First-principles data

| Formula | Symmetry | Case | Theory | Remark | Result | lab value |
|---|---|---|---|---|---|---|
| Ta₃S₂ | I4/mmm | - | optB88-vdW | - | density of states within about 0.2 eV of the Fermi level 0.433 states/eV per atom | - |
| ordered LaRuGe₀.₅Si₀.₅ | P4mm | - | PBEsol | - | density of states within about 0.2 eV of the Fermi level 0.743 states/eV per atom; shear modulus (Hill average) 40.03 GPa; Young's modulus (Hill average) 102.8 GPa; elastic constant C11 181.1 GPa; elastic constant C12 77.10 GPa; elastic constant C13 40.88 GPa | - |
| TiMo₂Te₆ | C2/m | - | rev-vdW-DF2 | doubtful | density of states within about 0.2 eV of the Fermi level 0.414 states/eV per atom | - |
| AgRuHfY | P4mm | - | HSE06 | - | density of states within about 0.2 eV of the Fermi level 0.524 states/eV per atom; mean Fermi velocity 4.623 10⁵ m/s | - |
| Co₅Nb | P6̄2m | - | optB88-vdW | - | density of states within about 0.2 eV of the Fermi level 1.121 states/eV per atom; spin polarisation near the Fermi level -21.93 %; largest spin moment on one atom 0.901 μB | - |
| IrTaCa | P4/nmm | - | PBEsol | - | density of states within about 0.2 eV of the Fermi level 0.672 states/eV per atom; shear modulus (Hill average) 37.86 GPa; Young's modulus (Hill average) 99.48 GPa; elastic constant C11 182.5 GPa; elastic constant C12 78.91 GPa; elastic constant C13 58.46 GPa | - |
| Y₃Mg₅ | I4/mmm | - | r2SCAN | - | density of states within about 0.2 eV of the Fermi level 0.691 states/eV per atom | - |
| NiLiP | P4/nmm | using the RhNiP cell parameters | r2SCAN | - | density of states within about 0.2 eV of the Fermi level 0.648 states/eV per atom; Drude plasma energy (mean over directions) 5.378 eV; Drude plasma energy (in the basal plane) 5.630 eV; Drude plasma energy (along c) 4.837 eV; resistivity times mean free path, ρλ (mean over directions) 8.067 10⁻¹⁶ Ω m²; resistivity times mean free path, ρλ (in the basal plane) 7.049 10⁻¹⁶ Ω m² | - |
| SrIr2B2 | Fddd | - | r2SCAN | - | density of states within about 0.2 eV of the Fermi level 0.158 states/eV per atom | - |
| InZnBa₄ | P4/mmm | using the Sr₄ZnIn cell parameters | MS0 | - | density of states within about 0.2 eV of the Fermi level 0.731 states/eV per atom | - |
| Sn₂Ni₅Au | I4/mmm | - | LAK | doubtful: the average over energy may be far from the value at the Fermi level itself, and can even change the other way | density of states within about 0.2 eV of the Fermi level 0.550 states/eV per atom | - |
| Ni₂PtSi₄ | R3̄m | at 6 gigapascals | PBEsol | - | density of states within about 0.2 eV of the Fermi level 0.262 states/eV per atom | - |
| AuNi | P4/nmm | - | WC | - | density of states within about 0.2 eV of the Fermi level 1.048 states/eV per atom; mean Fermi velocity 2.397 10⁵ m/s; spin polarisation near the Fermi level -61.82 %; largest spin moment on one atom 0.513 μB | - |
| TaPt2 | Cmcm | +1.5% shear strain between [001] and [100] | optB86b-vdW | - | density of states within about 0.2 eV of the Fermi level 0.407 states/eV per atom | - |
| Al₅PtCo₄ | P4/mmm | +3.38% shear deformation between [110] and [001] | HSE06 | - | density of states within about 0.2 eV of the Fermi level 0.129 states/eV per atom; energy relative to the unstrained cell 5.169 meV/atom; shear stress 4.224 GPa | - |
| Pt₃BaB₂ | P6/mmm | using the BaRh₃B₂ cell parameters | PBEsol | - | density of states within about 0.2 eV of the Fermi level 0.534 states/eV per atom; Drude plasma energy (mean over directions) 5.100 eV; Drude plasma energy (in the basal plane) 4.775 eV; Drude plasma energy (along c) 5.695 eV; resistivity times mean free path, ρλ (mean over directions) 10.46 10⁻¹⁶ Ω m²; resistivity times mean free path, ρλ (in the basal plane) 10.90 10⁻¹⁶ Ω m² | - |
| WNbVC₃ | I4mm | uniaxially strained by +1.5% along [100] | SCAN+rVV10 | - | density of states within about 0.2 eV of the Fermi level 0.455 states/eV per atom | - |
| ScPtLi2 | P4/mmm | at 10 GPa | mBEEF | - | density of states within about 0.2 eV of the Fermi level 0.582 states/eV per atom; mean Fermi velocity 4.113 10⁵ m/s | - |
| ScZrRuRh | F-43m | - | r2SCAN | - | density of states within about 0.2 eV of the Fermi level 0.334 states/eV per atom; Drude plasma energy (mean over directions) 3.780 eV; resistivity times mean free path, ρλ (mean over directions) 19.66 10⁻¹⁶ Ω m² | - |
| ordered Mg₁.₅Zn₀.₅Ag | P4/mmm | - | r2SCAN | - | density of states within about 0.2 eV of the Fermi level 0.283 states/eV per atom; Drude plasma energy (mean over directions) 7.766 eV; Drude plasma energy (in the basal plane) 7.928 eV; Drude plasma energy (along c) 7.430 eV; resistivity times mean free path, ρλ (mean over directions) 10.54 10⁻¹⁶ Ω m²; resistivity times mean free path, ρλ (in the basal plane) 10.09 10⁻¹⁶ Ω m² | - |
| Cu2Ni | Cmcm | on the lattice of Cu2Al | r2SCAN | - | density of states within about 0.2 eV of the Fermi level 0.535 states/eV per atom; Drude plasma energy (mean over directions) 4.747 eV; resistivity times mean free path, ρλ (mean over directions) 11.37 10⁻¹⁶ Ω m² | - |
| AlGa₃N₃Sb | P3m1 | - | LDA | - | density of states within about 0.2 eV of the Fermi level 0.153 states/eV per atom | - |
| L10 iron platinum | - | uniaxially strained by +3% along [100] | r²SCAN+SOC | - | density of states within about 0.2 eV of the Fermi level 0.667 states/eV per atom; largest spin moment on one atom 3.275 μB; largest orbital moment on one atom, in size 0.065 μB | FePt (P4/mmm): ordered moment = 2.8 μB (for Fe, by neutron diffraction, on a bulk sample) |
| Ga₅RhZr₃ | P6̄2m | - | HSE06 | - | density of states within about 0.2 eV of the Fermi level 0.288 states/eV per atom | - |
| FeLaGe₃ | I4mm | (001)-plane biaxial strain: -2.25%, cell clamped out of plane | HSE06 | - | density of states within about 0.2 eV of the Fermi level 0.312 states/eV per atom; energy relative to the unstrained cell 16.06 meV/atom; mean in-plane stress, positive in tension -6.454 GPa | - |
| In₂AgLa | R3m | using the SrAgIn₂ cell parameters | PBEsol | - | density of states within about 0.2 eV of the Fermi level 0.727 states/eV per atom; mean Fermi velocity 3.426 10⁵ m/s; Drude plasma energy (mean over directions) 3.361 eV; Drude plasma energy (in the basal plane) 3.580 eV; Drude plasma energy (along c) 2.873 eV; resistivity times mean free path, ρλ (mean over directions) 18.52 10⁻¹⁶ Ω m² | - |
| NbSiAs | P4/nmm | -3% biaxial strain in the (110) plane, other dimensions held | HSE06 | - | density of states within about 0.2 eV of the Fermi level 0.156 states/eV per atom; energy relative to the unstrained cell 44.75 meV/atom; mean in-plane stress, positive in tension -16.26 GPa | - |
| Pb₂Si₃ | C2/m | - | LDA | - | density of states within about 0.2 eV of the Fermi level 0.087 states/eV per atom | - |
| Ag3Sb | Pmmn | - | vdW-DF-cx | - | density of states within about 0.2 eV of the Fermi level 0.227 states/eV per atom | - |
| HfW2ZrSi4 | Pm | - | HSE06 | - | density of states within about 0.2 eV of the Fermi level 0.111 states/eV per atom | - |
| GaHf₂N | R3m | at 7.5 gigapascals | PBEsol | - | density of states within about 0.2 eV of the Fermi level 0.331 states/eV per atom; mean Fermi velocity 5.240 10⁵ m/s; Drude plasma energy (mean over directions) 4.308 eV; Drude plasma energy (in the basal plane) 4.701 eV; Drude plasma energy (along c) 3.388 eV; resistivity times mean free path, ρλ (mean over directions) 15.50 10⁻¹⁶ Ω m² | - |
| GaPtTiSc | P4mm | - | r2SCAN | - | density of states within about 0.2 eV of the Fermi level 0.774 states/eV per atom; mean Fermi velocity 2.702 10⁵ m/s; Drude plasma energy (mean over directions) 3.473 eV; Drude plasma energy (in the basal plane) 2.832 eV; Drude plasma energy (along c) 4.488 eV; resistivity times mean free path, ρλ (mean over directions) 15.08 10⁻¹⁶ Ω m² | - |